Calculated properties

Formula; Symmetry; Case; Method; Remark; Result; experiment
CdHg5S6; Pm; -2.25% biaxial strain in the (001) plane, other dimensions held; Stillinger-Weber (force field); -; "strain energy per atom 12.76 meV atom⁻¹; half-trace of the in-plane stress tensor (compression negative) -3.775 GPa"; -
tetragonal RuIrCuAg; P4mm; -; LDA; -; "DOS near EF (about ±0.2 eV) 0.613 states/eV per atom; Fermi-surface average of vF 4.364 10⁵ m/s"; -
trigonal platinum disulphide (PtS₂); P3̄m1; +1.6% equibiaxial strain in (0001); GFN1-xTB (tight binding); -; lowest Γ-point phonon frequency excluding acoustic modes (imaginary reported as negative) -137.0 1/cm; -
hexagonal SnWTe₄; P6̄m2; -; AM05; doubtful: it includes the strain energy of another functional's geometry; formation energy per atom 0.04 eV per atom; -
monoclinic MnFeP₂O₆; Cm; -; GGA-PBE; -; average volume per atom 15.6 Å³ per atom; -
monoclinic Cs₂V₆O₁₃; C2/m; -; PBE+U; -; net spin moment 0.00 μB/atom; -
wurtzite Si₀.₅Ge₀.₅; P6₃mc; -; Tersoff (force field); -; "Voigt–Reuss–Hill shear modulus 56.95 GPa; Young's modulus (Voigt–Reuss–Hill average) 140.1 GPa; ΔE relative to P6̄m2 -2.25 meV atom⁻¹; Poisson's ratio (Voigt–Reuss–Hill average) 0.230; Vickers hardness HV from an empirical formula 8.600 GPa; speed of sound (longitudinal, polycrystalline) 6.425 km/s"; -
orthorhombic ordered MgCdSi₀.₅Ge₀.₅O₄; Imm2; -; MACE-MPA-0 (machine-learned potential); -; lowest Γ-point phonon frequency excluding acoustic modes (imaginary reported as negative) 80.77 1/cm; -
GeZrO4; P4/mmm; -; GGA-PBEsol; -; lowest Γ-point phonon frequency excluding acoustic modes (imaginary reported as negative) -606.5 1/cm; -
Bi4NO4Br; C2/m; -; LDA; -; formation energy per atom -0.79 eV per atom; -
orthorhombic HfWO₅; Amm2; -; GGA-PBEsol; -; average volume per atom 14.0 Å³ per atom; -
cubic CaCNi₃; Pm3̄m; -; WC; -; net spin moment 0.00 μB/atom; -
orthorhombic CrFePtPd; Pmm2; -; LDA; doubtful: it includes the strain energy of another functional's geometry; formation energy per atom -0.06 eV per atom; -
hexagonal V₃As₂Se₃; P6̄2m; [0001]–[11̄00] shear strain: +1.5%; GGA-PBEsol; not the ground state; calculated bandgap 0.00 eV; -
tetragonal Ti₂CuNiAl₈; P4/mmm; -; EAM (force field); -; lowest Γ-point phonon frequency excluding acoustic modes (imaginary reported as negative) -115.1 1/cm; -
orthorhombic Ta₅NbN₆; Pmm2; -; r²SCAN; -; "a 2.943 angstrom; b-axis lattice constant 8.662 angstrom; cell parameter along the c axis 5.097 angstrom; mass density 13.83 g/cm3; average nearest-neighbor distance 2.224 angstrom"; -
tetragonal LaCu₂Si₂; I4/mmm; +4.5% strain along [110], no Poisson relaxation; GGA-PBE; -; DOS near EF (about ±0.2 eV) 0.304 states/eV per atom; -
orthorhombic InGaAlSb₃; Imm2; +2% biaxial strain parallel to (100), zero out-of-plane strain; PET-OMat-S (machine-learned potential); without LO-TO splitting; maximum zone-center phonon frequency (no LO-TO splitting) 294 1/cm; -
Ti7V; P-6m2; -; r²SCAN; -; DOS near EF (about ±0.2 eV) 1.160 states/eV per atom; -
orthorhombic In₃PAs₂; C222₁; -; r2SCAN+rVV10; doubtful: it includes the strain energy of another functional's geometry; formation energy per atom -0.35 eV per atom; -
MgZn7O8; Pm; +1.6% uniaxial strain along [010]; rigid-ion Morse (force field); -; average volume per atom 11.7 Å³ per atom; -
trigonal ZrWN₂; P3̄m1; -; r²SCAN; -; average volume per atom 11.0 Å³ per atom; -
HfOsSi; P-62m; +1.2% uniaxial strain along [11-20]; PET-OMAD-S (machine-learned potential); -; average volume per atom 15.5 Å³ per atom; -
BaFe2P2O8; P-1; +2.4% uniaxial strain along [010]; revTPSS; -; calculated bandgap 0.24 eV; unstrained BaFe2P2O8 (R-3): optical gap = 1.5 eV (optical spectroscopy)